DFT results

When Nb2Mn3Ni3Li4O16 [P1] (double counting: following, bands: r2scan, kelvin: 600) is calculated with r2SCAN+DMFT at 600 K, paramagnetic, the Eg (DMFT, paramagnetic) is 2.7 eV, the DMFT long-time local moment along one axis in the paramagnetic state, maximum over sites is 2.94 μ_B and the largest DMFT instantaneous local moment m_inst along the spin quantisation axis is 3.11 μ_B.

When CrInO4 [Cmcm] (double counting: following, bands: r2scan, kelvin: 600) is calculated with r2SCAN+DMFT at 600 K, paramagnetic, the Eg (DMFT, paramagnetic) is 0.0 eV, the DMFT long-time local moment along one axis in the paramagnetic state, maximum over sites is 0.93 μ_B and the largest DMFT instantaneous local moment m_inst along the spin quantisation axis is 1.76 μ_B.

We ran PBEsol+DMFT at 600 K, paramagnetic on NiLuO2 [P6_3/mcm] (double counting: following, bands: pbesol, kelvin: 600) and found that its Eg (DMFT, paramagnetic) is 1.9 eV, its DMFT long-time local moment along one axis in the paramagnetic state, maximum over sites is 1.00 μ_B and its largest DMFT instantaneous local moment m_inst along the spin quantisation axis is 1.12 μ_B.

We ran PBEsol+DMFT at 600 K, paramagnetic on MnB4O7 [Pmn2_1] (double counting: following, bands: pbesol, kelvin: 600) and found that its Eg (DMFT, paramagnetic) is 6.5 eV, its DMFT long-time local moment along one axis in the paramagnetic state, maximum over sites is 4.91 μ_B and its largest DMFT instantaneous local moment m_inst along the spin quantisation axis is 4.91 μ_B.

We ran r2SCAN+DMFT at 600 K, paramagnetic on V2Ca3O7 [Cmc2_1] (double counting: following, bands: r2scan, kelvin: 600) and found that its Eg (DMFT, paramagnetic) is 0.0 eV, its DMFT long-time local moment along one axis in the paramagnetic state, maximum over sites is 0.69 μ_B and its largest DMFT instantaneous local moment m_inst along the spin quantisation axis is 1.55 μ_B.

We ran r2SCAN+DMFT at 600 K, paramagnetic on Al4Ni3YO12 [Im-3] (double counting: following, bands: r2scan, kelvin: 600) and found that its Eg (DMFT, paramagnetic) is 1.2 eV, its DMFT long-time local moment along one axis in the paramagnetic state, maximum over sites is 1.03 μ_B and its largest DMFT instantaneous local moment m_inst along the spin quantisation axis is 1.33 μ_B.

When CaMnSi2O6 [C2/c] (double counting: following, bands: pbesol, kelvin: 600) is calculated with PBEsol+DMFT at 600 K, paramagnetic, the Eg (DMFT, paramagnetic) is 4.7 eV, the DMFT long-time local moment along one axis in the paramagnetic state, maximum over sites is 4.85 μ_B and the largest DMFT instantaneous local moment m_inst along the spin quantisation axis is 4.87 μ_B.

When Fe2Li3O5 [P-1] (double counting: following, bands: pbesol, kelvin: 600) is calculated with PBEsol+DMFT at 600 K, paramagnetic, the Eg (DMFT, paramagnetic) is 0.6 eV, the DMFT long-time local moment along one axis in the paramagnetic state, maximum over sites is 4.59 μ_B and the largest DMFT instantaneous local moment m_inst along the spin quantisation axis is 4.63 μ_B.

We ran PBEsol+DMFT at 600 K, paramagnetic on LiMn2O4 [Imma] (double counting: following, bands: pbesol, kelvin: 600) and found that its Eg (DMFT, paramagnetic) is 1.4 eV, its DMFT long-time local moment along one axis in the paramagnetic state, maximum over sites is 3.90 μ_B and its largest DMFT instantaneous local moment m_inst along the spin quantisation axis is 3.98 μ_B. As measured, LiMn2O4 (Fd-3m) has a band gap of 1.2 eV.

When RuCoLaCaO6 [P2_1] (double counting: following, kelvin: 600) is calculated with PBEsol+DMFT at 600 K, paramagnetic, the Eg (DMFT, paramagnetic) is 1.3 eV, the DMFT long-time local moment along one axis in the paramagnetic state, maximum over sites is 2.78 μ_B and the largest DMFT instantaneous local moment m_inst along the spin quantisation axis is 2.82 μ_B.

We ran PBEsol+DMFT at 600 K, paramagnetic on Pr3CoO6 [Cmc21] (double counting: following, kelvin: 600) (remark: 4f levels left out; 4f moments left out) and found that its Eg (DMFT, paramagnetic) is 2.3 eV, its DMFT long-time local moment along one axis in the paramagnetic state, maximum over sites is 3.70 μ_B and its largest DMFT instantaneous local moment m_inst along the spin quantisation axis is 3.70 μ_B.

We ran PBEsol+DMFT at 600 K, paramagnetic on La3NiAlSe7 [P63] (double counting: following, bands: pbesol, kelvin: 600) and found that its Eg (DMFT, paramagnetic) is 2.2 eV, its DMFT long-time local moment along one axis in the paramagnetic state, maximum over sites is 1.78 μ_B and its largest DMFT instantaneous local moment m_inst along the spin quantisation axis is 1.86 μ_B.